Computed values

According to DFT-PBEsol, rutile germania (under +3% shear between [001] and [110]) has a static εr of 14.2. In experiments on unstrained GeO2 (P42/mnm), the static permittivity is 14.5 (single crystal, in the basal plane, infrared reflectance).
At the r2SCAN+D3(BJ) level, Ba2MgH6 (Fm-3m) shows a static εr of 13.8.
According to DFT-PBEsol, ordered Zn0.2Cd0.8S0.6Te0.4 (P1) (remark: doubtful) has a static εr of 11.3.
At the DFT-PBEsol level, SnCO2Cl (C2/m) shows a static εr of 13.8.
According to DFT-PBEsol, TlNaCdSnS4 (I-4) has a static εr of 17.7.
According to DFT-r2SCAN, 2H-ScCuO2 (P63/mmc) (-2% strain applied along the [1-100] axis) has a static εr of 12.3.
At the DFT-r2SCAN level, Rb2BaSnI6 (R3) shows a static εr of 10.0.
According to DFT-r2SCAN, rock-salt barium oxide (Fm-3m) has a static εr of 58.8. Experiment gives BaO (Fm-3m) a static permittivity of 34 (at 248 and 333 K, 600 MHz).